Task: estimate the DFT (r2SCAN) result for V$_{3}$Al (Pm$\bar{3}$n).
Answer: mean atomic volume 14.2 Å^3/atom

Task: estimate the DFT (r2SCAN) result for Bi3ScO6 (R-3).
Answer: mean atomic volume 16.1 Å^3/atom

Task: estimate the DFT (r2SCAN) result for strontium metaborate (Pbcn).
Answer: mean atomic volume 12.3 Å^3/atom
As measured, it has a volume of 12.26 Å³/atom (293 K, diffraction).

Task: estimate the DFT (r2SCAN) result for Pd$_{5}$HgSe (P4/mmm).
Answer: mean atomic volume 16.7 Å^3/atom

Q: What does DFT (r2SCAN) give for MgHgZn2S4 (I-42m)?
A: The mean atomic volume is 21.8 Å^3/atom.

Q: What does DFT (r2SCAN) give for ErNiAl$_{4}$ (Cmcm)?
A: The mean atomic volume is 16.8 Å^3/atom.

Task: estimate the DFT (r2SCAN) result for Dy$_{6}$InS$_{4}$ (Cmcm).
Answer: mean atomic volume 23.3 Å^3/atom

Task: estimate the hybrid DFT (HSE06) result for V$_{3}$Si$_{2}$O$_{8}$ (P2$_{1}$/c).
Answer: mean atomic volume 10.9 Å^3/atom

Task: estimate the DFT (r2SCAN) result for CuNbO$_{3}$F (P$\bar{1}$).
Answer: mean atomic volume 12.5 Å^3/atom
In the lab, it shows a volume of 12.44 Å³/atom (diffraction).

Q: What does hybrid DFT (HSE06) give for LaScGe2O7 (C2)?
A: The mean atomic volume is 13.7 Å^3/atom.

Q: What does r2SCAN+rVV10 give for ScAsTe (Pnma)?
A: The mean atomic volume is 22.2 Å^3/atom.

Q: What does DFT (r2SCAN) give for Ba$_{2}$Mg(BO$_{3}$)$_{2}$ (R$\bar{3}$m)?
A: The mean atomic volume is 12.4 Å^3/atom.
When it is measured, the volume is 12.38 Å³/atom (diffraction).